DFT results

PBE gives MgSnZn₂O₄ (P4̄2m) (ε_[001] = -1.6%, uniaxial) an electron effective mass of 0.42 m₀.
GLLB-SC predicts that GeSi₂O₆ (C222) (ε_[001] = +0.8%, uniaxial) has a theoretical electronic band gap of 7.8 eV.
PBE gives ditantalum pentoxide (Ta₂O₅) (Pmm2) (ε_[010] = +1.6%, uniaxial) an atomic volume of 13 Å^3/atom. Measurements on unstrained Ta2O5 (Pmmm) find a volume of 12.73 Å³/atom (diffraction).
vdW-DF predicts that tetragonal bismuth iron oxide (-1.6% (001) biaxial strain) has a magnetization M of 0.0 μB/atom. Experiment gives BiFeO3 (perovskite) a saturation moment per atom of 0.01 μB (in a saturating field, 5 K, weak ferromagnetism of canted antiferromagnet, epitaxial film, SQUID magnetometry).
PBEsol gives Li₂SrGa₂ (I4/mmm) (+2% (001) biaxial strain) a DOS near EF (about ±0.2 eV) of 0.315 states/eV per atom, an elastic strain energy of 2.901 meV atom⁻¹ and a mean in-plane normal stress in the tension-positive convention of 1.167 GPa.
PBEsol predicts that SrZrN₂ (R3̄m) has an atomic volume of 14 Å^3/atom.
WC predicts that In₃AlAs₄ (P3m1) (remark: doubtful: the gap is so narrow that the bands may be crossed or inverted) has a theoretical minimum direct band gap of 0.022 eV.
MACE-MPA-0+D3(BJ) (machine-learned potential) predicts that LiAuO (I4/mmm) (keeping the LiAgO lattice) (remark: without LO-TO splitting) has an ω_max(Γ) of 730 cm^-1.
revTPSS predicts that W4SeTe7 (P3m1) (-3% uniaxial strain along [1-100], other dimensions held) has a theoretical minimum direct band gap of 0.801 eV.
PBEsol gives HgAlO2 (R-3m) (at 4 GPa) a DOS near EF (about ±0.2 eV) of 0.350 states/eV per atom and an average vF of 3.800 10⁵ m/s.
PBE gives W₂Ta₂Se₇Te (P3m1) (remark: doubtful: it includes the strain energy of another functional's geometry) a formation energy of -0.6 eV per atom.
LAK gives silver tantalate (AgTaO₃) (R3̄c) a theoretical electronic band gap of 2.6 eV.
PBE gives SnSi₃O₈ (C2) (keeping the GeSi₃O₈ lattice) a theoretical electronic band gap of 3.6 eV.
MACE-MPA-0 (machine-learned potential) predicts that Y2HfZrO7 (Cm) has a minimum optical phonon frequency ω_min at the Γ point (imaginary modes negative) of -32.89 cm^-1.
PBE gives CSi₃ (P3m1) a DOS near EF (about ±0.2 eV) of 0.245 states/eV per atom and an average vF of 5.575 10⁵ m/s.
optB88-vdW predicts that In₂AlP₂As (P3m1) has a theoretical electronic band gap of 0.4 eV.
PBE+D3(BJ) predicts that InBiO₂ (P4mm) (remark: doubtful) has an avg. NN distance at the In site (4 neighbors) of 2.304 angstrom.
GW (G₀W₀@PBEsol) predicts that HfSnO₄ (P4̄m2) (under 3 GPa) has a theoretical electronic band gap of 3.3 eV.
PBEsol gives wurtzite gallium monophosphide a hole effective mass mh* harmonically averaged over directions of 0.244 m₀. In the lab, GaP (zincblende, F-43m) shows a hole mass of 0.5 m_e (300 K).
PBEsol gives Sc₂GaAl₃N₆ (Cm) (under uniaxial strain of +1% in the [100] direction, other dimensions fixed) a hole effective mass mh* harmonically averaged over directions of 0.555 m₀, an elastic strain energy of 0.955 meV atom⁻¹ and a longitudinal stress in uniaxial tension (+) or compression (−) of 3.367 GPa.
r2SCAN predicts that K₃LaI₆ (Fm3̄m) (keeping the K₃LaBr₆ lattice) has an average nearest-neighbor distance of 3.245 angstrom and an avg. NN distance at the I site (2 neighbors) of 2.998 angstrom.
PBE gives WGeSi (I4mm) a DOS near EF (about ±0.2 eV) of 0.179 states/eV per atom and an average vF of 4.708 10⁵ m/s.
PBEsol gives LiFe₂ZnAs₂ (P4mm) a formation energy of -0.3 eV per atom.
PBEsol predicts that TlBiGe2N4 (I-4) (remark: doubtful) has a DOS near EF (about ±0.2 eV) of 0.226 states/eV per atom.
PBEsol gives Nb₆InSn (Pm3̄) a theoretical electronic band gap of 0.0 eV.
PBE predicts that w-boron nitride (P6₃mc) has a theoretical minimum direct band gap of 8.305 eV. Experimentally, BN (hexagonal (layered), P63/mmc) has a smallest direct gap of 6.42 eV (film, 300 K, photocurrent excitation spectroscopy).
LDA predicts that CdZn₂Te₃ (I4̄m2) has an atomic volume of 29 Å^3/atom.
PBE predicts that Ga₅AlSb₆ (C222) has an a-axis lattice constant of 6.219 angstrom, a b lattice parameter of 18.65 angstrom, a unit cell dimension c of 6.221 angstrom, a calculated density of 5.090 g cm⁻³ and an average nearest-neighbor distance of 2.692 angstrom.
MS2 gives Hf₅CN₄ (R3̄m) (-2.4% (0001) biaxial strain) a DOS near EF (about ±0.2 eV) of 0.270 states/eV per atom.
PBEsol gives cubic strontium hafnium oxide a ΔE relative to P4/mbm of 24.71 meV atom⁻¹.
PBEsol predicts that TaNbN (Cm) has an a-axis lattice constant of 5.260 angstrom, a b lattice parameter of 9.112 angstrom, a unit cell dimension c of 4.930 angstrom, a calculated density of 12.14 g cm⁻³, an average nearest-neighbor distance of 2.138 angstrom and a lattice parameter β (conventional cell) of 90.01 °.
EAM (force field) gives Fe₃Co₄Pt (Cmmm) (remark: doubtful: it relaxed to a cell whose proportions differ from the given one's by over 8%) a bulk modulus K of 221 GPa.